Computed values

Crystal & System & Theory & Remark & Highest phonon wavenumber at q = 0 (without LO–TO splitting) [1/cm] & measured \\
\hline
B31 NiSi & +1% [100] uniaxial strain & r2SCAN & without LO-TO splitting & 414 & NiSi (Pnma): highest zone-centre phonon = 398 cm⁻¹ (film, Raman scattering at room temperature) \\